compound	symmetry	system	functional	remark	maximum zone-center phonon frequency (no LO-TO splitting) [1/cm]	experiment
In$_{3}$Ga$_{2}$AsSb$_{4}$	R3m	under uniaxial strain of -2.25% in the [0001] direction, other dimensions fixed	SOGGA	without LO-TO splitting	247	-
Cs3LuBrCl5	P1	-	r²SCAN	without LO-TO splitting	266	-
inverse Heusler Mn2FeAl	F-43m	on the lattice of Mn2FeGa	HSE	doubtful; without LO-TO splitting	274	-
BaSbO$_{3}$	R3	constrained to the BaBiO$_{3}$ lattice	HSE	without LO-TO splitting	684	unstrained BaSbO3 (breathing-distorted cubic perovskite, Fm-3m): highest zone-centre phonon 672 cm⁻¹ (powder, Raman scattering)
Cd$_{3}$Zn$_{3}$S$_{5}$Se	P3m1	constrained to the Mg$_{3}$Zn$_{3}$S$_{5}$Se lattice	GGA-PBEsol	without LO-TO splitting	356	-
RbH$_{2}$PO$_{3}$S	Cm	-	MACE-MPA-0 (machine-learned potential)	without LO-TO splitting	2703	-
Pt$_{3}$Ag$_{2}$Cu	P-3m1	ε_[11-20] = -1%, uniaxial	EAM (force field)	without LO-TO splitting	234	-
TiV$_{2}$Mn$_{3}$	P4/mmm	-	r²SCAN	doubtful; without LO-TO splitting	272	-
ordered Nb$_{0.875}$Ta$_{0.125}$	I4/mmm	-	GFN1-xTB (tight binding)	without LO-TO splitting	168	-
Ag$_{2}$HgSnS$_{2}$TeSe	P1	-	r²SCAN	without LO-TO splitting	323	-
PdAgNiSn$_{2}$	P3m1	-	HISS	without LO-TO splitting	207	-
HfRu2In	Fm-3m	-	GGA-PBEsol	without LO-TO splitting	192	-
ScPdSn	F-43m	-	GGA-PBEsol	without LO-TO splitting	209	-
Ga$_{2}$B$_{2}$As$_{3}$Sb	R3m	-	GGA-PBEsol	without LO-TO splitting	639	-
Ba$_{2}$SrGa$_{2}$	P-3m1	-	GGA-PBEsol	without LO-TO splitting	127	-
BaNi$_{2}$P$_{2}$	I4/mmm	ε$_{biax}$ = +3.6% in the (001) plane	HSE12	without LO-TO splitting	337	-
CaMgSbI	R-3m	-	rVV10	without LO-TO splitting	248	-
CaBi$_{2}$HfO$_{6}$	R3	ε$_{biax}$ = -2.4% in the (0001) plane	GGA-PBEsol	without LO-TO splitting	658	-
MgLa2Y	P4mm	+1.6% biaxial strain in the (001) plane	SOGGA	without LO-TO splitting	207	-
ordered Hg$_{0.75}$Zn$_{0.25}$S	I-42m	-	GGA-PBEsol	without LO-TO splitting	296	-
LaAgSi	I4$_{1}$md	biaxially strained by +2.4% in the (001) plane, cell otherwise fixed	PET-MAD-S 1.6 (machine-learned potential)	without LO-TO splitting	275	-
YNaOS	R-3m	-	SevenNet-l3i5 (machine-learned potential)	without LO-TO splitting	548	-
In5Ga2P5As2	R3m	+1.5% biaxial strain in the (0001) plane	PET-MAD-S 1.6 (machine-learned potential)	without LO-TO splitting	356	-
La2SiO5	I41/amd	-	PET-MAD-S 1.6 (machine-learned potential)	without LO-TO splitting	840	-
HgGa$_{2}$S$_{2}$Se$_{2}$	C2	pressurized to 3 GPa	r²SCAN	without LO-TO splitting	365	-
Ta$_{4}$Mo$_{3}$	I4/mmm	-	r²SCAN	without LO-TO splitting	242	-
NbRuNiAl	F-43m	-	GGA-PBEsol	without LO-TO splitting	299	-
Hf2SnS2Se4	P3m1	+2% uniaxial strain along [11-20]	MACE-MPA-0+D3(BJ) (machine-learned potential)	without LO-TO splitting	307	-
Cs2CdS2	Ibam	+1.6% biaxial strain in the (010) plane, other dimensions held	GGA-PBEsol	without LO-TO splitting	261	-
TaCoIr$_{2}$	I-4m2	-	MACE-MPA-0 (machine-learned potential)	without LO-TO splitting	169	-
In$_{2}$Ga$_{2}$PAs$_{3}$	R3m	pressurized to 2 GPa	r²SCAN	without LO-TO splitting	338	-
Ti3S4Se2	P3m1	-	r2SCAN+D3(BJ)	without LO-TO splitting	390	-